Simulation summary

GeO6Si2 [C2, no. 5], uniaxial strain ε = -0.8% along [001] by LDA => calculated bandgap 5.20 eV
AlAs4B4N [R3m, no. 160], at the lattice parameters of B4AlNP4 by HSE06 => calculated bandgap 1.26 eV
BiSbTe3 [P2/m], +3% uniaxial strain along [010] by vdW-DF-cx (remark: doubtful: the gap is so narrow that the bands may be crossed or inverted) => calculated bandgap 0.06 eV
N8Si3Zr3 [P-6, no. 174], +0.8% biaxial strain parallel to (0001) by HSE06@PBE => calculated bandgap 3.34 eV
Co3Mn [Pm-3m, no. 221] by r²SCAN+rVV10 => calculated bandgap 0.00 eV
GeO2Pb [P4mm, no. 99] by HSE06@PBE => calculated bandgap 1.68 eV
fluorite-type BaCl2 by PBE0@PBE => calculated bandgap 7.66 eV
HgO3Zn2 [R3, no. 146], +3.6% biaxial strain parallel to (0001) by vdW-DF-C09 => calculated bandgap 0.00 eV
K2Te [Pnma] by PBEsol => calculated bandgap 1.89 eV
ordered Sc0.25Al0.75N [Pm, no. 6] by HSE06 => calculated bandgap 4.94 eV
defect chalcopyrite CdGa2Se4 [I-4, no. 82], (001) plane strained biaxially by +4.5%, remaining dimensions unchanged by PBEsol => calculated bandgap 1.21 eV [experiment: unstrained CdGa2Se4 (I-4): band gap 2.43 eV]
AgCu4Rh [R-3m, no. 166] by PBEsol => calculated bandgap 0.00 eV
Li4O5Te [P-1, no. 2] by r²SCAN+D3(BJ) => calculated bandgap 3.53 eV
KInH2O2 [Amm2] by WC => calculated bandgap 1.12 eV
GeO7SiY2 [Cm, no. 8], uniaxial strain ε = -1% along [001] by PBEsol => calculated bandgap 4.44 eV
rock-salt NaBr [Fm-3m], +2.4% biaxial strain in the (001) plane, other dimensions held by GW (G0W0 from LDA) => calculated bandgap 6.36 eV [experiment: unstrained NaBr (rock-salt, Fm-3m): band gap 7.5 eV (approximate)]